Compound, Space group, Case, Functional, Remark, Result, experimental value
B₅AlN₄P₂, "R3, no. 146", +0.5% biaxial strain in the (0001) plane, HSE, -, calculated energy band gap 3.35 eV, -
NbCr₂InB₄, "Pmmm, no. 47", -, RPA@r2SCAN, -, enthalpy of formation -0.38 eV per atom, -
Ta2WFe, P4/mmm, spins alternating (001) planes, BLYP+SOC, -, "near-Fermi-level density of states (DOS, window half-width ≈ 0.4 eV) 0.716 states/eV per atom; maximum site-projected spin moment 0.762 μB; maximum absolute m_orb over all atomic sites 0.038 μB", -
HfWO4, P4/nmm, -, LAK, -, "near-Fermi-level density of states (DOS, window half-width ≈ 0.4 eV) 0.690 states/eV per atom", -
Li₂MnSiSe₄, "I-42m, no. 121", +2.25% biaxial strain in the (001) plane, PET-OMat-S (machine-learned potential), -, V/N 24.0 Å³ per atom, -
Ti2Zr2O, P4/mmm, "+1.6% biaxial strain in the (110) plane, other dimensions held", LAK, -, "near-Fermi-level density of states (DOS, window half-width ≈ 0.2 eV) 0.914 states/eV per atom; energy relative to the unstrained structure 7.873 meV per atom; average in-plane stress (σ_xx + σ_yy)/2 (tensile > 0) 4.845 GPa", -
Sr2ZnPBi, P21/m, -, r²SCAN, -, lattice parameter a 7.649 Å; b-axis length 4.499 Å; length of lattice vector c 9.458 Å; ρ 5.128 g/cm^3; mean distance to the closest neighbouring atom 2.641 Å; lattice parameter β (conventional cell) 107.0 °, -
YPd₂Bi, "Pm-3m, no. 221", -, r²SCAN, doubtful, "near-Fermi-level density of states (DOS, window half-width ≈ 0.4 eV) 0.340 states/eV per atom", -
Ir₃Co₄Ag, "Cm, no. 8", -, PET-OMat-S (machine-learned potential), -, enthalpy of formation 0.18 eV per atom, -
Li7Nb12S24, P-1, -, GGA-PBEsol, -, ρ 4.351 g/cm^3; mean distance to the closest neighbouring atom 2.473 Å; lattice parameter a 5.752 Å; b-axis length 9.984 Å; length of lattice vector c 13.26 Å; mean first-shell distance at the S site 2.494 Å, -
pyrite PtP₂, -, -, GGA-PBEsol, -, elastic constant C44 99.32 GPa; ν_H 0.238; aggregate compressional wave velocity V_P 6.268 km/s; polycrystalline transverse sound velocity 3.675 km/s; Debye characteristic temperature from elastic data 487.8 K, -
Ta₃NbW₂Ru₂, "Pmm2, no. 25", -, GGA-PBEsol, -, calculated energy band gap 0.00 eV, -
C₄H₄N₈, "P2₁/c, no. 14", -, r2SCAN+D3(BJ), -, conduction-band effective mass 1.65 m₀, -
Cr2VNb2N5, P-1, P-1 order, GGA-PBEsol, doubtful, maximum site-projected spin moment 1.946 μB, -
ZrRuCo₄, "F-43m, no. 216", -, SevenNet-0 (machine-learned potential), -, V/N 12.8 Å³ per atom, -
LaPtGeSi, "Cmcm, no. 63", -, r²SCAN, -, "near-Fermi-level density of states (DOS, window half-width ≈ 0.2 eV) 0.320 states/eV per atom", -
WSe₂, "P-6m2, no. 187", -, r2SCAN+rVV10, -, lattice parameter a 3.304 Å; length of lattice vector c 20.37 Å; ρ 8.840 g/cm^3; mean distance to the closest neighbouring atom 2.534 Å; distance from selenium to the closest atom in its first coordination shell 2.534 Å; longest Se bond length in the first coordination shell 2.534 Å, "WSe2 (hexagonal, P63/mmc): density = 9.2 g/cm³ (298 K)"
Ag₂Si₃, "P-3m1, no. 164", on the lattice of Pt2Si3, HSE, -, calculated energy band gap 0.00 eV, -
HfSSe, "P6₃mc, no. 186", -, TASK, -, calculated E_g (direct) 2.464 eV, -
TaNi₃, "Pmmn, no. 59", -1.5% biaxial strain in the (001) plane, GGA-PBEsol, -, "near-Fermi-level density of states (DOS, window half-width ≈ 0.2 eV) 0.595 states/eV per atom; energy relative to the unstrained structure 7.023 meV per atom; average in-plane stress (σ_xx + σ_yy)/2 (tensile > 0) -6.333 GPa", -
IrSn, "Cmcm, no. 63", -, r²SCAN, -, V/N 19.5 Å³ per atom, IrSn (P63/mmc): volume = 19.05 Å³/atom (diffraction)
delafossite AgInO2, R-3m, -1% biaxial strain in the (11-20) plane, PET-OMAD-S+D3(BJ) (machine-learned potential), -, V/N 14.2 Å³ per atom, unstrained AgInO2 (R-3m): volume = 14.63 Å³/atom (diffraction)
Ba6Re2N6O, R-3, -0.8% biaxial strain in the (0001) plane, GGA-PBEsol, -, V/N 21.1 Å³ per atom, -
CuAl2-type Cr₂B, -, +1% biaxial strain in the (001) plane, LDA, -, "near-Fermi-level density of states (DOS, window half-width ≈ 0.2 eV) 0.944 states/eV per atom", -
Na₂Ge₂Se₅, "P2₁/c, no. 14", -, GGA-PBEsol, -, bulk modulus K 13 GPa, -
WAl2, P6422, -, HSE, -, "near-Fermi-level density of states (DOS, window half-width ≈ 0.2 eV) 0.551 states/eV per atom", -
Na2MgHgF6, R3, R3 order with 77% unlike pairs, rMS-RPBEl, -, conduction-band effective mass 0.74 m₀, -
Li3Mg, Fm-3m, on the lattice of Li3Tl, r²SCAN, -, "near-Fermi-level density of states (DOS, window half-width ≈ 0.2 eV) 0.478 states/eV per atom; mean Fermi speed 8.094 10⁵ m/s", -
CdPb₄S₅, "I4/mmm, no. 139", -, vdW-DF3-opt1, doubtful: it includes the strain energy of another functional's geometry, enthalpy of formation -0.64 eV per atom, -
Nb₄Mn₄Ni₄Tl₃Ga, "P-43m, no. 215", -, WC, not the ground state, calculated energy band gap 0.00 eV, -
L12 CrPd₃, -, -, HSE, -, calculated energy band gap 0.00 eV, -
LiAs3O8, C2/m, -1.5% biaxial strain in the (001) plane, HSE, -, calculated energy band gap 3.38 eV, -